Within PBEsol, barium gadolinium niobate [I4/m, #87] is found to have a total magnetic moment per atom of 0.70 Bohr magnetons per atom. rock-salt SmTe [Fm-3m] (4f electrons in the valence) was studied in r2SCAN0, where its bulk elastic modulus equals 36 GPa. Measurements on it find a bulk modulus of 40 GPa (cubic). Within r2SCAN-L, calcium iodide [P-3m1, #164] is found to have a volume per atom of 42.0 Å³ per atom. Within r2SCANh, α-nickel(II) sulfide is found to have a calculated smallest direct gap of 2.25 eV. Within LAK, C14 TiCr2 [P63/mmc, #194] is found to have a unit-cell parameter a of 5.208 Å and a unit cell dimension c of 8.047 Å. In the lab, TiCr2 (P63/mmc) shows a = 4.932, c = 7.961 Å (γ2, hexagonal high-temperature form, X-ray diffraction). Within r2SCAN, monoclinic double perovskite strontium yttrium niobate (on the r2SCAN+rVV10 structure) (remark: of the electrons alone, at long wavelengths) is found to have an index of refraction of 2.06 and a n_max − n_min of 0.0106. strontium selenate [P21/c, #14] was studied in r2SCAN+D3, where its formation energy equals -1.90 eV per atom. When it is measured, the formation enthalpy is -1143 kJ/mol (298 K). Within r2SCANh, Ba2SmInSe5 [Cmc21, #36] (on the r2SCAN+rVV10 structure) (remark: 4f levels left out) is found to have a calculated smallest direct gap of 2.06 eV. Within RPA, scheelite-type BaWO4 [I41/a] (on the r2SCAN structure) is found to have a bulk elastic modulus of 66 GPa. In experiments on it, the bulk modulus is 57 GPa. NiWO4 [P2/c] was studied in HSE06, where its spin moment per Ni atom equals 1.72 μ_B. When it is measured, the ordered moment is 2.25 μB (single crystal, for Ni, single-crystal neutron diffraction). Within rev-vdW-DF2, C-type yttrium oxide is found to have a G_iso of 64.9 GPa, a polycrystalline Young's modulus E of 169 GPa, a Poisson's ratio of a randomly oriented polycrystal of 0.304, a C11 of 214 GPa, a C12 of 109 GPa and a C13 of 109 GPa. Measurements on Y2O3 (Ia-3) find a shear modulus of 65 GPa, a Young's modulus of 174 GPa (ceramic), a Poisson's ratio of 0.3 (cubic, 293 to 1273 K), a C11 of 233 GPa (cubic, single crystal, 298 K) and a C12 of 112.4 GPa (single crystal, 295 K, Brillouin spectroscopy). Within QSGW with the vertex, orthorhombic dicalcium germanide (on the r2SCAN structure) is found to have a calculated band gap of 0.94 eV.